Simulation summary

CeO2 [I41/amd]
functional: DFT-PBEsol
computed min. direct gap: 1.760 eV
measured: CeO2 (cubic fluorite, Fm-3m): smallest direct gap 3.27 eV (powder, UV-vis absorption)

As4Se4BrClI2, nanosheet, +2.25% uniaxial strain along a shortest lattice vector
functional: TPSS
remark: doubtful: the k-points may have missed a band edge, or a crossing of bands
electron affinity (EA): 4.10 eV

cubic ReSTe [F-43m]
functional: HSE06+D3(BJ)
computed VBM–CBM gap: 0.64 eV

trigonal HfZrS4 [P-3m1]
functional: PBE0@PBE
computed VBM–CBM gap: 2.33 eV

monoclinic Sn4S5SeTe2 [Cm]
functional: DFT-PBEsol
atomic volume: 25.7 Å³/atom

monoclinic Mg2CdIn2SiO8 [Cm], -0.8% biaxial strain in the (001) plane
functional: DFT-PBE
energy relative to the unstrained structure: 1.025 meV atom⁻¹
mean in-plane stress σ_∥ (positive = tensile): -1.640 GPa

GaAlBi2 [P3m1]
functional: DFT (LDA)
lowest zone-centre optic mode frequency (negative when imaginary): 27.63 cm^-1

tetragonal Sr2AlNbO6 [P4/mmm], -3% biaxial strain in the (100) plane, other dimensions held
functional: DFT-r2SCAN
remark: doubtful
m_h* (harmonic average over directions): 1.241 mₑ

monoclinic CrMnPGe [Cm]
functional: DFT-PBEsol
remark: doubtful
ΔE_f: -0.35 eV per atom

rhombohedral Zn3InGaO6 [R3m], +3% uniaxial strain along [0001], other dimensions held
functional: PBE+D3(BJ)
electron effective mass m*: 0.15 mₑ
measured: unstrained Zn3InGaO6 (R-3m): electron mass 0.2 m_e (Seebeck coefficient against carrier density)

Dion–Jacobson layered perovskite CsLaNb2O7, +1% uniaxial strain along [100]
functional: DFT-PBE
remark: doubtful
m_h* (harmonic average over directions): 1.599 mₑ

YAgSTe [Pmm2], +1% biaxial strain in the (001) plane
functional: DFT (LDA)
energy relative to the unstrained structure: 1.516 meV atom⁻¹
mean in-plane stress σ_∥ (positive = tensile): 1.014 GPa

WPtTe4, sheet
functional: MS2
computed VBM–CBM gap: 0.00 eV

baddeleyite-type NbNO [P21/c], -1.5% biaxial strain in the (001) plane
functional: DFT-PBEsol
electron effective mass m*: 0.82 mₑ

rhombohedral In2Ga2AlP5 [R3m], -3.6% biaxial strain in the (0001) plane
functional: DFT-r2SCAN
lattice constant a: 3.838 Å
c-axis length: 49.92 Å
density: 4.308 g/cc
mean nearest-neighbour (NN) spacing: 2.383 Å
minimum first-shell coordination distance d_min of Al: 2.356 Å
d_max from Al to its first coordination shell: 2.363 Å

trigonal MgCdHg8Se10 [P3m1]
functional: MACE-MPA-0 (machine-learned potential)
lowest zone-centre optic mode frequency (negative when imaginary): 11.17 cm^-1

anatase-type SnO2
functional: DFT-PBE
remark: doubtful
m_h* (harmonic average over directions): 3.946 mₑ

trigonal AuGaTe2 [P3m1], -2% biaxial strain in the (0001) plane
functional: DFT (LDA)
atomic volume: 28.8 Å³/atom

TiGe [F-43m]
functional: DFT-r2SCAN
atomic volume: 24.6 Å³/atom

monoclinic Pt2Ni2GeSi3 [Pm], +2% uniaxial strain along [100], other dimensions held
functional: DFT-PBE
N(E) within ~0.2 eV of E_F: 0.279 states/eV per atom
energy relative to the unstrained structure: 4.418 meV atom⁻¹
axial stress under uniaxial loading (tensile positive): 4.852 GPa

hexagonal NdYCo8Ga2 [P6/mmm]
functional: DFT-PBE
atomic volume: 14.6 Å³/atom

antifluorite Na2O, +1.2% uniaxial strain along [111]
functional: DFT-PBE
energy relative to the unstrained structure: 0.347 meV atom⁻¹
axial stress under uniaxial loading (tensile positive): 0.706 GPa

trigonal Zn8S5Se3 [P3m1], -1% biaxial strain in the (0001) plane
functional: DFT-r2SCAN
m_h* (harmonic average over directions): 0.450 mₑ
energy relative to the unstrained structure: 2.142 meV atom⁻¹
mean in-plane stress σ_∥ (positive = tensile): -1.579 GPa

Pt3Zn3Sb2 [Pmm2]
functional: PET-OMAD-S (machine-learned potential)
ΔE_f: -0.17 eV per atom

orthorhombic Sr4CoMoO8 [Cmmm]
functional: PBE+U
atomic volume: 14.3 Å³/atom

Rb2CoSe2O6 [C2/m]
functional: PBE+U
ΔE_f: -1.60 eV per atom

vacancy-ordered double perovskite Cs2PtCl6, +1.5% biaxial strain in the (001) plane
functional: WC
electron effective mass m*: 0.87 mₑ

trigonal Sn2S3Te [P3m1], -2.4% biaxial strain in the (0001) plane
functional: rev-vdW-DF2
computed VBM–CBM gap: 0.00 eV

tetragonal NaMnP [P4/nmm], -1% biaxial strain in the (100) plane
functional: DFT-PBEsol
N(E) within ~0.2 eV of E_F: 0.515 states/eV per atom
spin polarization near E_F: -35.74 %
largest single-site spin moment (m_max): 1.297 μ_B
energy relative to the unstrained structure: 0.500 meV atom⁻¹
mean in-plane stress σ_∥ (positive = tensile): -0.600 GPa
measured: unstrained NaMnP (P4/nmm): ordered moment 3.63 μB (for Mn, at 15 K, by neutron diffraction)

cubic ThPtSn [F-43m]
functional: AM05
G_VRH: 46.47 GPa
polycrystalline Young's modulus (Hill): 123.5 GPa
elastic constant C11: 201.1 GPa
elastic constant C12: 79.28 GPa
elastic constant C44: 38.74 GPa

rhombohedral Mn2Te3 [R-3c]
functional: MACE-MPA-0 (machine-learned potential)
atomic volume: 25.8 Å³/atom

GaAl3O6 [R3]
functional: SCAN
computed VBM–CBM gap: 5.87 eV
measured: GaAl3O6 (alloy, R-3c): band gap 7.88 eV (film, XPS energy-loss onset)